First-principles data

[GFN1-xTB (tight binding)] hexagonal boron nitride, uniaxial [1-100] strain of -1% (remark: doubtful): mh* (harmonic average over directions) = 1.242 m_0
[PBEsol] LiAu2 [P-3m1], biaxially strained by +1.2% in the (0001) plane: minimum optical phonon frequency ω_min at the Γ point (imaginary modes negative) = 37.69 cm⁻¹
[PBEsol] Mg2BVO6 [R3], -3% uniaxial strain along [11-20]: unit-cell parameter a = 4.814 Å, c = 14.31 Å, calculated density = 3.657 g/cm³, average nearest-neighbor distance = 1.638 Å, minimum distance from V to its nearest neighbors = 1.693 Å, longest V bond length in the first coordination shell = 1.696 Å
[PBE] hafnium pentatelluride (HfTe5), nanosheet: work function Φ = 4.4 eV
[r2SCAN] SrCaRu2O6 [P4/mmm], at 8 gigapascals: spin polarisation of the electronic states near the Fermi level = -78.04 %
[PBE] VSnS2Se2, nanosheet, +0.75% in-plane uniaxial strain perpendicular to the shortest lattice vector: in-plane lateral strain = -0.174 %
[MACE-MPA-0+D3(BJ) (machine-learned potential)] copper(I) tetrachloroaluminate (CuAlCl4) [P-42c], uniaxial [001] strain of +1%: atomic volume = 24 A^3/atom; vs expt.: unstrained CuAlCl4 (Pna21): volume = 25.06 Å³/atom (293 K, diffraction)
[PBEsol] NbReS2Se2 [P-6m2]: calculated E_gap = 0.0 eV
[PBE+D3(BJ)] WMoS2Se2 [P-6m2], +1% biaxial strain in the (0001) plane, other dimensions held: elastic strain energy = 2.965 meV per atom, mean in-plane stress σ∥ (positive = tensile) = 2.518 GPa
[r2SCAN] sodium lanthanum titanate (NaLaTi2O6) [P4/mmm], biaxially strained by +1% in the (110) plane: elastic strain energy = 2.471 meV per atom, mean in-plane stress σ∥ (positive = tensile) = 3.616 GPa
[PET-OMAD-S (machine-learned potential)] Hf2SnSiO8 [I-4m2], biaxially strained by -1.5% in the (110) plane: atomic volume = 12 A^3/atom
[SevenNet-0 (machine-learned potential)] Pb6SnTe7 [R-3]: minimum optical phonon frequency ω_min at the Γ point (imaginary modes negative) = 37.39 cm⁻¹